First-principles data

delafossite YCuO2 (space group R-3m, no. 166) by HSE06 hybrid DFT → cell length a 6.101 Å, unit cell dimension b 3.522 Å, lattice constant c 6.058 Å, ρ_calc 4.995 g cm⁻³, average nearest-neighbor distance ⟨dNN⟩ 1.939 Å, mean separation ⟨d⟩ between yttrium and its 6 closest neighbors 2.279 Å; vs lab value: a = 3.53, c = 17.13 Å (3-layer polytype, powder)
CaMoSe4 (space group I41/a) by WC (remark: doubtful: it includes the strain energy of another functional's geometry) → formation energy -0.65 eV/atom
ordered Hf0.25Zr0.25Ti0.5NiGe (space group Pm, no. 6) by PET-OMat-S (machine-learned potential) → formation energy -0.70 eV/atom
Ta2InAl (space group I-4m2), on the lattice of Zr2InAl by r2SCAN meta-GGA → electronic density of states near the Fermi level (within about 0.2 eV) 0.769 states/eV per atom, ⟨vF⟩ 3.755 10⁵ m/s, directionally averaged bare plasma frequency 4.059 eV, ab-plane unscreened plasma frequency 3.277 eV, intraband plasma energy for polarisation parallel to the c axis 5.287 eV, product of resistivity and electron mean free path, averaged over directions 13.27 10⁻¹⁶ Ω m²
BiSeO (space group I4/mmm, no. 139), +2% uniaxial strain along [001], other dimensions held by BLYP → calculated lowest direct bandgap 0.627 eV
VRuF6 (space group R-3) by HSE06 hybrid DFT → frequency of the lowest Γ-point optical mode (negative values denote imaginary frequencies) -322.4 cm^-1
SrAgSi (space group P63/mmc, no. 194) by PET-MAD-S 1.6 (machine-learned potential) → VRH shear modulus G 28.69 GPa, VRH Young's modulus 73.40 GPa, elastic stiffness constant C11 107.0 GPa, elastic stiffness constant C12 56.47 GPa, elastic stiffness constant C13 31.62 GPa, elastic stiffness constant C33 68.19 GPa
ordered Hf0.5Ti1.5CN (space group P4/mmm, no. 123) by HSE06 hybrid DFT → electronic density of states near the Fermi level (within about 0.2 eV) 0.265 states/eV per atom